First-principles data

| Formula | Symmetry | experimental value | Method | Bulk modulus B_0 [GPa] |
|---|---|---|---|---|
| CsCl-type LaHg | Pm-3m, No. 221 | - | DFT-r2SCAN | 56 |
| Ac2(CN2)S2 | C2/m, No. 12 | - | DFT-r2SCAN | 70 |
| Ni2PdF8 | C2/m, No. 12 | - | r2SCAN+U | 86 |
| In2S3 | I41md, No. 109 | In2S3 (I41/amd): bulk modulus 63 GPa (powder, high-pressure X-ray diffraction) | r2SCAN+rVV10 | 22 |
| KSmP2S7 | P21/c, No. 14 | - | DFT-r2SCAN | 23 |
| C14H19NO5 | P1, No. 1 | - | r2SCAN+rVV10 | 12 |
| Rb3Fe2S4 | Pnma, No. 62 | - | r2SCAN+rVV10 | 27 |
| corundum-type Co4Nb2O9 | - | bulk modulus 158.2 GPa (equation-of-state fit to high-pressure cell volumes) | r2SCAN+U | 174 |
| CaCoRuSi2 | I-4m2 | - | DFT-r2SCAN | 121 |
| RhAl7 | Fm-3m, No. 225 | - | DFT-r2SCAN | 120 |
| C7H5CuN4S | P21/c, No. 14 | - | r2SCAN+rVV10 | 17 |
| Sc2MgCSb | P4/mmm, No. 123 | - | DFT-r2SCAN | 98 |
| MnFeSbO6 | P42nm, No. 102 | - | r2SCAN+U | 219 |
| YV6Sn2Ge4 | P6/mmm | - | DFT-r2SCAN | 148 |
| MgFe2Al9 | P6/mmm | - | DFT-r2SCAN | 77 |
| C12H10MnN4O10 | C2/c, No. 15 | - | r2SCAN+rVV10 | 27 |
| RuRh3 | P4/mmm, No. 123 | - | DFT-r2SCAN | 296 |
| SrLaNi2Sn4 | Amm2, No. 38 | - | DFT-r2SCAN | 73 |
| Pt5CuZn4 | P4/mmm, No. 123 | - | DFT-r2SCAN | 201 |
| Rh6Al2B | Fm-3m, No. 225 | - | DFT-r2SCAN | 236 |
| Nb9MoO25 | C2, No. 5 | - | r2SCAN+U | 161 |
| Zr2Ni2Rh4B | I4/mmm, No. 139 | - | DFT-r2SCAN | 222 |
| HfTe2 | P63mc, No. 186 | - | r2SCAN+rVV10 | 27 |
| Co4ZnGa3 | P4/mmm, No. 123 | - | DFT-r2SCAN | 156 |